According to r²SCAN, Al3AsSb2 in Imm2 (pressure: 6 GPa) has a volume of 25.0 A^3/atom.

According to r²SCAN, Ga3AlN4 in I-42m (-3% uniaxial strain along [001]) has a volume of 11.1 A^3/atom.

At the MACE-MPA-0 (machine-learned potential) level, CaCuSi2 in P6_3/mmc shows a volume of 18.2 A^3/atom.

At the r²SCAN level, CsKAl2Pb2 in P4mm shows a volume of 34.9 A^3/atom.

At the SevenNet-l3i5 (machine-learned potential) level, B7P2Bi3Sb2 in R3m (pressure: 5 GPa) shows a volume of 16.5 A^3/atom.

According to r²SCAN, strontium hafnate in Cmcm ((010) plane strained biaxially by +1.5%) has a volume of 13.9 A^3/atom.

According to LDA, Sc2ZrIn in P4/mmm ((001) plane strained biaxially by -1%) has a volume of 21.3 A^3/atom.

Measurements on BaTiO3 (Amm2) find a volume of 12.85 Å³/atom (diffraction). According to optPBE-vdW, barium titanate in Amm2 has a volume of 13.4 A^3/atom.

At the PET-MAD-S 1.6 (machine-learned potential) level, KBC in P6_3/mmc shows a volume of 11.4 A^3/atom.

In experiments on unstrained CuSbS2 (Pnma), the volume is 20.69 Å³/atom (diffraction). At the r²SCAN level, chalcostibite copper antimony disulfide (-2.4% strain applied along the [010] axis) shows a volume of 20.8 A^3/atom.

At the HSE06 level, TaVCN in P6_3mc shows a volume of 9.9 A^3/atom.

According to r²SCAN+SOC, OsPdBi in F-43m has a volume of 20.3 A^3/atom.

At the PBEsol level, CuHg2GaTe2S2 in C2 shows a volume of 25.7 A^3/atom.

According to r²SCAN, ordered Sn0.5Ge0.5O2 in I-4m2 ((001) plane strained biaxially by -1.6%) has a volume of 11.9 A^3/atom.

According to MACE-MPA-0 (machine-learned potential), Mg2B3 in C2/m has a volume of 13.4 A^3/atom.

At the LDA level, titanium orthosilicate in I-4 ((001) plane strained biaxially by -1.5%) (remark: doubtful: the cell's symmetry or starting geometry may have kept it from a lower structure) shows a volume of 20.0 A^3/atom.

At the SevenNet-l3i5 (machine-learned potential) level, SrRuIrO6 in P312 shows a volume of 14.3 A^3/atom.

At the OFR2 level, LaPt3Al2 in P6/mmm shows a volume of 17.9 A^3/atom.

According to PBEsol, MgAs2 in I4122 has a volume of 23.7 A^3/atom.

According to HSE06, Nb3V2Cr in Cmmm has a volume of 15.2 A^3/atom.

According to PET-OMat-S (machine-learned potential), Mg4SSe3 in Pm-3m (-1.5% uniaxial strain along [001]) has a volume of 20.0 A^3/atom.

At the r²SCAN level, ordered Ga0.2Al0.8Sb in I-4m2 shows a volume of 29.4 A^3/atom.

At the PBEsol level, Cu3BiSe4 in I-42m shows a volume of 22.8 A^3/atom.

According to PBEsol, ordered Sn0.5Ge0.5 in P6_3mc (+0.5% strain applied along the [0001] axis) has a volume of 28.7 A^3/atom.

Experimentally, unstrained MnPd (Pm-3m) has a volume of 15.63 Å³/atom (diffraction). At the MACE-MPA-0 (machine-learned potential) level, B2 MnPd in Pm-3m ((001) plane strained biaxially by +1.2%) (remark: not the ground state) shows a volume of 15.3 A^3/atom.

According to PBEsol, BaMgGa3 in I-4m2 has a volume of 23.0 A^3/atom.

At the HSE06 level, Sc2SnTe in C2/m shows a volume of 25.6 A^3/atom.

At the MS-PBEl level, WInO4 in Cmmm (+1% biaxial strain in the (001) plane) shows a volume of 12.5 A^3/atom.

Measurements on unstrained TiCu (P4/nmm) find a volume of 14.22 Å³/atom (diffraction). At the PBEsol level, B11 TiCu ((100) plane strained biaxially by +2.4%) shows a volume of 14.1 A^3/atom.

At the r²SCAN level, Y6AlSnC2 in Fm-3m shows a volume of 23.3 A^3/atom.

According to HISS, CaCo2SiGe in I4mm has a volume of 15.1 A^3/atom.

At the EAM (force field) level, CoPtCu in Imm2 shows a volume of 12.1 A^3/atom.